Q: What does TPSS give for NbWV₄ [F4̄3m] (same cell size and shape as MnWV₄)?
A: The density of states within about 0.2 eV of the Fermi level is 0.471 states/eV per atom.

Q: What does AM05 give for Au2ZnSiO4 [I-4] (on the lattice of Ag2ZnSiO4)?
A: The density of states within about 0.2 eV of the Fermi level is 0.478 states/eV per atom.

Task: estimate the PBEsol result for Ta₄NbMoC₃ [P3m1] (remark: doubtful: the k-mesh, or the interpolation on it, may be too coarse).
Answer: density of states within about 0.2 eV of the Fermi level 0.325 states/eV per atom

Task: estimate the PBEsol result for CaMgPd2Ga2 [P-3m1].
Answer: density of states within about 0.2 eV of the Fermi level 0.402 states/eV per atom, Drude plasma energy (mean over directions) 5.959 eV, Drude plasma energy (in the basal plane) 6.626 eV, Drude plasma energy (along c) 4.327 eV, resistivity times mean free path, ρλ (mean over directions) 11.68 10⁻¹⁶ Ω m² and resistivity times mean free path, ρλ (in the basal plane) 9.723 10⁻¹⁶ Ω m²

Q: What does LDA give for TiGe [P4/mmm]?
A: The density of states within about 0.2 eV of the Fermi level is 0.574 states/eV per atom and the mean Fermi velocity is 4.283 10⁵ m/s.

Task: estimate the HISS result for D022 NbNi₃ (+1% uniaxial deformation along [110]).
Answer: density of states within about 0.2 eV of the Fermi level 0.257 states/eV per atom, mean Fermi velocity 6.410 10⁵ m/s, energy relative to the unstrained cell 0.984 meV/atom and uniaxial stress, positive in tension 2.678 GPa

Task: estimate the HSE06 result for MgHfIrZn [F4̄3m].
Answer: density of states within about 0.2 eV of the Fermi level 0.454 states/eV per atom and mean Fermi velocity 5.860 10⁵ m/s

Task: estimate the HISS+SOC result for hR24-WB₃.
Answer: density of states within about 0.2 eV of the Fermi level 0.059 states/eV per atom, shear modulus (Hill average) 279.7 GPa, Young's modulus (Hill average) 650.7 GPa, elastic constant C11 723.8 GPa, elastic constant C12 102.5 GPa and elastic constant C13 182.2 GPa

Q: What does HSE12s give for Ta₂RhNiCu₂Al₂ [P4̄m2]?
A: The density of states within about 0.2 eV of the Fermi level is 0.234 states/eV per atom.

Q: What does r2SCAN give for Sb₃Se₂ [R3̄m] (biaxially strained by -2.4% in the (0001) plane)?
A: The density of states within about 0.2 eV of the Fermi level is 0.572 states/eV per atom and the mean in-plane stress, positive in tension is -1.817 GPa.

Q: What does r2SCAN+SOC give for CaIrSn [P4/nmm] (at a pressure of 4.5 GPa)?
A: The density of states within about 0.2 eV of the Fermi level is 0.459 states/eV per atom.

Q: What does HSE06 give for ZnZrIrNi [F4̄3m]?
A: The density of states within about 0.2 eV of the Fermi level is 0.520 states/eV per atom, the mean Fermi velocity is 5.367 10⁵ m/s, the elastic constant C11 is 140.5 GPa, the elastic constant C12 is 202.7 GPa and the elastic constant C44 is 75.24 GPa.

Q: What does r2SCAN give for Pt₂Si [P4/nmm] (remark: doubtful: the average over energy may be far from the value at the Fermi level itself, and can even change the other way)?
A: The density of states within about 0.2 eV of the Fermi level is 0.212 states/eV per atom.

Q: What does r2SCAN+SOC give for ZrTiAg2Cu2In2 [P-4m2] (on the lattice of ZrTiPd2Cu2In2)?
A: The density of states within about 0.2 eV of the Fermi level is 0.420 states/eV per atom.

Q: What does HSE12s give for SrCu2Si2 [I4/mmm]?
A: The density of states within about 0.2 eV of the Fermi level is 0.271 states/eV per atom.

Q: What does optB88-vdW give for TaPb₂CGe₂ [I4̄m2]?
A: The density of states within about 0.2 eV of the Fermi level is 0.535 states/eV per atom.

Q: What does PBEsol give for TaNb2W3 [Amm2]?
A: The density of states within about 0.2 eV of the Fermi level is 0.650 states/eV per atom, the shear modulus (Hill average) is 91.66 GPa, the Young's modulus (Hill average) is 245.4 GPa, the resistivity times mean free path, ρλ (mean over directions) is 7.524 10⁻¹⁶ Ω m², the Poisson's ratio (Hill average) is 0.339 and the longitudinal speed of sound in a polycrystal is 4.934 km/s.

Task: estimate the OFR2 result for Ta₂V₂CN₃ [Pmm2] (remark: doubtful: the average over energy may be far from the value at the Fermi level itself, and can even change the other way).
Answer: density of states within about 0.2 eV of the Fermi level 0.454 states/eV per atom

Q: What does r2SCAN give for Li2PdAl [F-43m]?
A: The density of states within about 0.2 eV of the Fermi level is 0.352 states/eV per atom and the mean Fermi velocity is 8.917 10⁵ m/s.

Q: What does LDA give for C15 YbCo₂ (remark: 4f moments left out)?
A: The density of states within about 0.2 eV of the Fermi level is 1.437 states/eV per atom, the spin polarisation near the Fermi level is -60.37 % and the largest spin moment on one atom is 0.688 μB.

Q: What does LDA give for Ti₃S [Cmcm]?
A: The density of states within about 0.2 eV of the Fermi level is 0.733 states/eV per atom.

Q: What does MS-B86bl give for BaMn2Sb2 [I4/mmm] (remark: not the ground state)?
A: The density of states within about 0.2 eV of the Fermi level is 0.739 states/eV per atom, the spin polarisation near the Fermi level is -35.68 % and the largest spin moment on one atom is 3.755 μB.
Measurements on BaMn2Sb2 (I4/mmm) find an ordered moment of 3.83 μB (tetragonal ThCr2Si2-type, single crystal, for Mn, 6 K, single-crystal neutron diffraction).

Q: What does HISS give for Ge₂Pb₅C [Pmm2] (remark: doubtful: it relaxed to a cell whose proportions differ from the given one's by over 8%)?
A: The density of states within about 0.2 eV of the Fermi level is 0.282 states/eV per atom, the shear modulus (Hill average) is 13.32 GPa, the Young's modulus (Hill average) is 35.76 GPa, the Poisson's ratio (Hill average) is 0.342, the longitudinal speed of sound in a polycrystal is 2.471 km/s and the transverse speed of sound in a polycrystal is 1.210 km/s.

Q: What does PBEsol give for LaAg2Al2 [I4/mmm] (at 1.5 GPa)?
A: The density of states within about 0.2 eV of the Fermi level is 0.632 states/eV per atom.